{"compound": "LaSiO", "space_group": "R-3m", "method": "TM", "E_form [eV per atom]": -2.19}
{"compound": "Ag3SF2", "space_group": "Immm", "method": "r2SCAN", "E_form [eV per atom]": -0.86}
{"compound": "TiB2 (titanium diboride)", "space_group": "R-3m", "method": "rMS-RPBEl", "E_form [eV per atom]": -0.68, "observed": "TiB2 (hexagonal, P6/mmm): formation enthalpy -305 kJ/mol"}
{"compound": "Mg4S2SeTe", "space_group": "P4/mmm", "method": "WC", "remark": "doubtful: it includes the strain energy of another functional's geometry", "E_form [eV per atom]": -1.25}
{"compound": "CoTi", "space_group": "Pnma", "method": "MACE-MPA-0 (machine-learned potential)", "E_form [eV per atom]": -0.35, "observed": "CoTi (Pm-3m): formation enthalpy -82.6 kJ/mol (298 K, direct synthesis calorimetry)"}
{"compound": "FePt2Ag", "space_group": "P4/mmm", "method": "r2SCAN+rVV10", "E_form [eV per atom]": -0.22}
{"compound": "stannite SnCu2MgS4", "method": "RPA@r2SCAN", "E_form [eV per atom]": -0.84}
{"compound": "TaTiO4", "space_group": "I-4m2", "method": "r2SCAN", "E_form [eV per atom]": -3.13}
{"compound": "CaSr3S4", "space_group": "P4/mmm", "method": "mBEEF", "E_form [eV per atom]": -2.40}
{"compound": "γ-trititanium pentoxide", "method": "WC", "E_form [eV per atom]": -3.16, "observed": "Ti3O5 (β): formation enthalpy -585 kcal/mol (298 K)"}
{"compound": "Ba4PTe2Br", "space_group": "I4/mmm", "method": "WC", "E_form [eV per atom]": -1.67}
{"compound": "RhFe4Mn5", "space_group": "P4/mmm", "method": "WC", "E_form [eV per atom]": 0.07}
{"compound": "GaY3Se2", "space_group": "Immm", "method": "PET-MAD-S 1.6 (machine-learned potential)", "E_form [eV per atom]": -1.69}
{"compound": "Bi3Sr4SbO14", "space_group": "C2/m", "method": "PBEsol", "E_form [eV per atom]": -1.91}
{"compound": "FeNi2Al3", "space_group": "P4/mmm", "method": "r2SCAN", "E_form [eV per atom]": -0.53}
{"compound": "MgGeSe2", "space_group": "P4/mmm", "method": "PET-MAD-S 1.6 (machine-learned potential)", "E_form [eV per atom]": -0.78}
{"compound": "BaAu2HfSe4", "space_group": "I222", "method": "PBEsol", "E_form [eV per atom]": -0.95}
{"compound": "Fe3Ru2Pt4Ni3", "space_group": "P2/m", "method": "r2SCAN", "remark": "not the ground state; doubtful: it includes the strain energy of another functional's geometry", "E_form [eV per atom]": -0.12}
{"compound": "Mo2Lu2C3", "space_group": "C2/m", "method": "PBEsol", "E_form [eV per atom]": -0.42}
{"compound": "AlGaInTe4", "space_group": "P-421m", "system": "P-4 configuration, 33% heteroatomic pairs", "method": "HSE06", "remark": "doubtful: it includes the strain energy of another functional's geometry", "E_form [eV per atom]": -0.38}
{"compound": "Y2ScHf3Ir6", "space_group": "Immm", "method": "rVV10+SOC", "E_form [eV per atom]": -0.85}
{"compound": "Ga3B3P2Sb4", "space_group": "Cm", "method": "PET-OMAD-S (machine-learned potential)", "E_form [eV per atom]": 0.06}
{"compound": "PbZrO3", "space_group": "R-3c", "method": "PBEsol", "E_form [eV per atom]": -2.57}
{"compound": "RuLuCa2O6", "space_group": "C2/m", "method": "HSE06", "E_form [eV per atom]": -2.57}